Computed values

compound & symmetry & case & experiment & functional & remark & result \\
\hline
Mg$_3$ZnO$_4$ (magnesium zinc oxide) & Pm$\bar{3}$m, #221 & -4.5% uniaxial strain along [111], other dimensions held & - & DFT (r2SCAN) & - & E$_{strained}$ − E$_{unstrained}$ 23.05 meV per atom; uniaxial tensile stress (negative in compression) -17.30 GPa \\
GeSi$_3$C$_4$ & P$\bar{4}$m2, #115 & +1.5% uniaxial strain along [001] & - & DFT (r2SCAN) & - & calculated minimum direct band gap 1.886 eV \\
YSc4InN6 & P-3m1 & - & - & DFT (r2SCAN) & - & C13 94.18 GPa; C33 403.9 GPa; C44 122.9 GPa; Poisson's ratio (Hill) 0.220; polycrystalline longitudinal sound velocity 8.471 km s⁻¹; polycrystalline shear wave velocity 5.075 km s⁻¹ \\
NaGaH$_2$ (sodium gallium hydride) & Cmcm, #63 & - & - & PET-OMAD-S (machine-learned potential) & - & E$_f$ -0.16 eV atom⁻¹ \\
CdZnGe2Bi4 & I-4 & -1.5% biaxial strain in the (001) plane & - & DFT (r2SCAN) & - & lattice strain Δd/d$_0$ of the (001) planes 1.815 % \\
SnPbSi$_2$Te$_6$ & P312, #149 & - & - & r2SCAN+rVV10 & - & V/N 32.7 Å3/atom \\
Au-Ag-Zn compound Au$_2$AgZn & P4/mmm, #123 & at 9 GPa & - & DFT (PBEsol) & - & calculated E$_g$ 0.00 eV \\
BaAsH & P2$_1$/m, #11 & - & - & DFT (PBEsol) & - & bulk modulus B 32 GPa \\
RbY$_2$CsS$_4$ (rubidium yttrium cesium sulfide) & P$\bar{6}$m2, #187 & - & - & BEEF-vdW & - & V/N 28.8 Å3/atom \\
Sr$_3$Li$_2$Mg$_2$P$_4$ (strontium lithium magnesium phosphide) & P$\bar{3}$m1, #164 & - & - & hybrid DFT (HSE06) & without LO-TO splitting & ω$_{max}$(Γ) 422 cm^-1 \\
Ti-Ag compound Ti$_2$Ag & I4/mmm, #139 & +2% uniaxial strain along [100] & - & DFT (r2SCAN) & - & V/N 17.2 Å3/atom \\
Ti-Ru-Ir-Sn compound TiRuIrSn & I$\bar{4}$m2, #119 & - & - & PET-OMAD-S (machine-learned potential) & without LO-TO splitting & ω$_{max}$(Γ) 237 cm^-1 \\
Ca-Ni-Pt-Al compound CaNi$_2$PtAl$_2$ & Cmmm, #65 & - & - & DFT (PBEsol) & - & bulk modulus B 127 GPa \\
LiBeP (lithium beryllium phosphide) & R$\bar{3}$m, #166 & - & - & PET-OMAD-S+D3(BJ) (machine-learned potential) & - & C44 52.58 GPa; Poisson's ratio (Hill) 0.182; polycrystalline longitudinal sound velocity 8.674 km s⁻¹; polycrystalline shear wave velocity 5.406 km s⁻¹; Debye temperature derived from elastic moduli 763.7 K \\
Be$_2$HgZnTe$_4$ (beryllium mercury zinc telluride) & Pmm2, #25 & - & - & r2SCAN+rVV10 & doubtful & reciprocal of the direction-averaged inverse hole effective mass 0.274 mₑ \\
RaIn$_2$Br$_6$ (radium indium bromide) & R3, #146 & - & - & HSE06+D3(BJ) & - & bulk modulus B 9 GPa \\
Co$_3$Si (cobalt silicide) & P6$_3$/mmc, #194 & - & - & DFT (LDA) & - & lowest optical phonon frequency at Γ (imaginary shown as negative) 29.13 cm^-1 \\
Ba-Sc-Au-Ga compound BaScAu$_2$Ga$_2$ & P$\bar{3}$m1, #164 & - & - & DFT (r2SCAN) & - & V/N 23.1 Å3/atom \\
In$_2$SnS$_5$ (indium tin sulfide) & P1, #1 & - & - & hybrid DFT (HSE06) & doubtful: it includes the strain energy of another functional's geometry & E$_f$ -0.48 eV atom⁻¹ \\
cubic ReO3 & Pm-3m & at 12 GPa & ReO3 (Pm-3m) at ambient pressure: band gap 0 eV (metallic, no gap) & HSEsol & - & calculated E$_g$ 0.00 eV \\
Zr-Ta-Ag-Au compound Zr$_4$Ta$_4$AgAu$_3$ & I4mm, #107 & - & - & DFT (r2SCAN) & - & electronic density of states near the Fermi level (within about 0.4 eV) 0.792 states/eV per atom; max. Γ phonon freq. (computed cell) 197.1 cm^-1; mixing enthalpy with respect to P4/nmm ZrTaAg and P4/nmm ZrTaAu -3.536 meV per atom \\
GaAlN$_2$ (gallium aluminum nitride) & P3m1, #156 & at 3 GPa & - & PET-OMAD-S (machine-learned potential) & - & V/N 10.8 Å3/atom \\
yttrium oxide bromide & P4/nmm, #129 & on the lattice of LaOBr & - & DFT (PBEsol) & without LO-TO splitting & ω$_{max}$(Γ) 441 cm^-1 \\
lithium indium sulfide & P$\bar{4}$m2, #115 & - & LiInS2 (orthorhombic wurtzite-type (beta-NaFeO2 type), Pna21): band gap 3.57 eV (single crystal, 300 K, optical absorption edge) & HSEsol & - & calculated minimum direct band gap 2.937 eV; reciprocal of the direction-averaged inverse hole effective mass 0.595 mₑ \\